Simulation summary

Calculations on a (10-10) thin film of VTl2AgCl6 (film thickness ~12 Å, plane indexed on the ordered lattice) with DFT-r2SCAN yield a largest local magnetic moment (spin contribution) of 1.826 Bohr magnetons.

Calculations on H4CoO2Br2 (space group C2/m) with TM yield a largest local magnetic moment (spin contribution) of 2.576 Bohr magnetons.

With r²SCAN+rVV10, we obtain for RbNiBr3 (space group P63/mmc) (remark: not the ground state) a largest local magnetic moment (spin contribution) of 1.539 Bohr magnetons.

Calculations on AgCrP2S6 (silver chromium thiophosphate) (space group P2/c) with TASK (remark: not the ground state) yield a largest local magnetic moment (spin contribution) of 3.338 Bohr magnetons.

Calculations on the point defect Ir_Fe in FeRuBa2O6 (space group Fm-3m) (1 of 4 replaced) with DFT-HSE06 (remark: not the ground state; doubtful) yield a largest local magnetic moment (spin contribution) of 4.155 Bohr magnetons.

With HISS, we obtain for the (10-10) surface of V2RuBaO8 (space group P-3m1) (slab thickness = 14.3 Å) a largest local magnetic moment (spin contribution) of 1.679 Bohr magnetons.

With rMS-RPBEl, we obtain for LuSr11O24 (space group Amm2) a largest local magnetic moment (spin contribution) of 0.426 Bohr magnetons.

Calculations on KMoPO5Cl (space group P4/nmm) with DFT-HSE06 (remark: doubtful: the result may have an error that comes from the set-up or the analysis) yield a largest local magnetic moment (spin contribution) of 0.495 Bohr magnetons. In experiments on KMoPO5Cl (C2/m), the ordered moment is 0.54 μB (for Mo, 1.5 K, neutron powder diffraction).

Calculations on Ta2MnF12 (space group P-1) with SOGGA yield a largest local magnetic moment (spin contribution) of 4.563 Bohr magnetons.

With SCAN+rVV10, we obtain for a sheet of Mn2GeI6 (space group P-31m) (1 layer) (remark: not the ground state) a largest local magnetic moment (spin contribution) of 4.470 Bohr magnetons.

With HSE12s, we obtain for FeIn2Se4 (iron diindium tetraselenide) (space group I-42m) a largest local magnetic moment (spin contribution) of 3.652 Bohr magnetons.

With N12-SX, we obtain for VMgO3 (space group Cmcm) a largest local magnetic moment (spin contribution) of 0.965 Bohr magnetons.

Calculations on the (001) surface of VLiSi2O6 clinopyroxene (space group C2/c) (slab thickness = 4.9 Å) with DFT-HSE06 yield a largest local magnetic moment (spin contribution) of 1.607 Bohr magnetons.

With DFT-HSE06, we obtain for the (001) surface of CrLiGe2O6 (space group C2/c) (slab thickness = 10.2 Å) a largest local magnetic moment (spin contribution) of 2.535 Bohr magnetons.

Calculations on CrLaCl2F4 (space group I4/mmm) with DFT-HSE06 yield a largest local magnetic moment (spin contribution) of 2.580 Bohr magnetons.

Calculations on CrSc2F8 (space group C2/m) with r²SCAN+SOC yield a largest local magnetic moment (spin contribution) of 3.754 Bohr magnetons and a largest orbital moment magnitude on any atom of 0.034 Bohr magnetons.